We ran HSE06+D3(BJ)-ATM on Sc₄YN₅ in #139 and found that its computed smallest direct gap is 1.051 eV.
We ran SCAN on MgGa₂S₂Se₂ in #5 and found that its computed smallest direct gap is 2.771 eV.
We ran hybrid DFT (HSE06) on SnPbSi₂Ge₄ in #82 (-2% isotropic strain within the (001) plane) and found that its computed smallest direct gap is 0.755 eV.
We ran GLLB-SC on WSSe in #8 and found that its computed smallest direct gap is 1.793 eV. Measurements on WSSe (alloy, P63/mmc) find an optical gap of 1.77 eV (1 layer, micro-photoluminescence peak).
When CdZnS2 in P-4m2 (-4.5% biaxial strain in the (001) plane, other dimensions held) is calculated with DFT-PBE, the computed smallest direct gap is 1.577 eV.
We ran DFT-PBEsol on Y₂Ga₃N₅ in #139 (using the Y₂Sc₃N₅ cell parameters) and found that its computed smallest direct gap is 0.343 eV.
We ran DFT-PBEsol on Y₂WO₆ in #64 (using the Bi₂WO₆ cell parameters) and found that its computed smallest direct gap is 0.993 eV.
We ran DFT-PBE on Sn4S5Se3 in Cm (-0.8% uniaxial strain along [100]) and found that its computed smallest direct gap is 0.574 eV. Measurements on unstrained SnS1.25Se0.75 (alloy, P-3m1) find an optical gap of 1.71 eV (300 K, piezoreflectance).
We ran PBE+U on Pb₂HfTiSe₆ in #25 and found that its computed smallest direct gap is 0.610 eV.
We ran hybrid DFT (HSE06) on In₄GaAlP₆ in #8 (+1.5% [100] uniaxial strain) and found that its computed smallest direct gap is 1.862 eV.
When LiAsF₆ in #148 (-2% [112̄0] uniaxial strain) is calculated with PBE0@PBE, the computed smallest direct gap is 8.399 eV.
We ran DFT (r2SCAN) on Ga₂AlPAs₂ in #156 (+1.5% isotropic strain within the (112̄0) plane) and found that its computed smallest direct gap is 1.288 eV.
We ran HSE06@PBE on Cd₃ZnSe₄ in #215 and found that its computed smallest direct gap is 1.595 eV.
When a 2D sheet of Bi₂Sb₄Te₉ (in-plane ε_xx = ε_yy = -2%) is calculated with HSE06@PBE, the computed smallest direct gap is 1.365 eV.
We ran GW (G₀W₀@LDA) on wurtzite AlAs in #186 (+1.5% isotropic strain within the (0001) plane) and found that its computed smallest direct gap is 2.003 eV. Experimentally, unstrained AlAs (F-43m) has a smallest direct gap of 3.1 eV.
When Pb₂SiSe₄ in #14 (-0.75% isotropic strain within the (001) plane) is calculated with HSE06@PBE, the computed smallest direct gap is 1.939 eV.
We ran DFT-PBE on Cs₃SbAsBr₉ in #156 and found that its computed smallest direct gap is 2.038 eV.
When ScAlN₂ in #156 (using the InAlN₂ cell parameters) is calculated with DFT (LDA), the computed smallest direct gap is 2.942 eV.
When MgSiTa₂O₈ in #3 is calculated with DFT-PBEsol, the computed smallest direct gap is 3.663 eV.
When HfZrGe₂O₈ in #21 (using the HfZrMo₂O₈ cell parameters) is calculated with SCAN, the computed smallest direct gap is 2.686 eV.
When Mg₄HgTe₅ in #44 is calculated with DFT (LDA) (remark: doubtful: the cell isn't fully relaxed), the computed smallest direct gap is 1.381 eV.
We ran DFT-PBE on ZrSi₂N₄ in #6 and found that its computed smallest direct gap is 2.261 eV.
We ran GW (G₀W₀@PBE) on low cristobalite (SiO₂) ([110]–[001] shear strain: +2.25%) and found that its computed smallest direct gap is 8.713 eV. When unstrained SiO2 (P42/mnm) is measured, the optical gap is 8.75 eV (single crystal, 290 K, optical absorption threshold).
We ran PBEsol0 on HfSeS in P-3m1 and found that its computed smallest direct gap is 2.378 eV.
When Cs2SeBr6 in Fm-3m (+1% biaxial strain in the (001) plane, other dimensions held) is calculated with WC, the computed smallest direct gap is 2.074 eV.
When AgReO4 in I41/a (+3.6% biaxial strain in the (100) plane, other dimensions held) is calculated with HSE06@PBE, the computed smallest direct gap is 4.212 eV.
When LaLiH₂F₂ in #160 (P = 8 GPa) is calculated with DFT (LDA), the computed smallest direct gap is 2.677 eV.
When Li₃As in #225 is calculated with optB88-vdW, the computed smallest direct gap is 2.503 eV.
We ran HSEsol on Hf₃S₄Se₂ in #164 and found that its computed smallest direct gap is 2.100 eV.
We ran hybrid DFT (HSE06) on 33R-SiC (+0.8% [0001] uniaxial strain) and found that its computed smallest direct gap is 4.123 eV. As measured, unstrained SiC (3C, F-43m) has a smallest direct gap of 6.0 eV (298 K).
We ran GW (G₀W₀@PBE) on GaP in #166 (+2% isotropic strain within the (112̄0) plane) and found that its computed smallest direct gap is 1.788 eV. Experiment gives unstrained GaP (zincblende, F-43m) a smallest direct gap of 2.78 eV (300 K).
When AlGe₂TaO₆ in #123 (using the ScGe₂TaO₆ cell parameters) is calculated with DFT-PBEsol, the computed smallest direct gap is 1.355 eV.